PBE predicts that bismuth oxide fluoride in #99 has a calculated least direct gap of 1.34 eV. In experiments on BiOF (P4/nmm), the band gap is 3.64 eV.
HSE06 predicts that BaAl2Se2S2 in Fddd has a calculated least direct gap of 4.25 eV, a density of 3.56 g/cm³ and an energy above competing phases of 13 meV/atom.
HSE06 gives Ba₂ClF₃ in #99 a calculated least direct gap of 7.29 eV.
HSE06 gives lead(II) hydroxide in #36 a calculated least direct gap of 4.54 eV.
HSE06 gives NiFeO2F in P-1 a calculated least direct gap of 3.08 eV.
HSE06 gives copper aluminum sulfide in #115 a calculated least direct gap of 2.80 eV. As measured, CuAlS2 (I-42d) has a band gap of 3.35 eV.
HSE06 gives BiCa₂O₆V in #36 a calculated least direct gap of 4.21 eV.
HSE06 gives CsPaSe3 in P63/mmc a calculated least direct gap of 1.42 eV.
HSE06 predicts that LiNaO₃Ti in #12 has a calculated least direct gap of 4.89 eV.
HSE06 gives lithium tungsten oxide-IV a calculated least direct gap of 5.38 eV, a density of 5.99 g/cm³ and an energy above competing phases of 33 meV/atom.
r2SCAN gives thallium tricyanomethanide in #2 a calculated least direct gap of 3.33 eV.
HSE06 gives Be₃Se₄Zn in #215 a calculated least direct gap of 3.56 eV.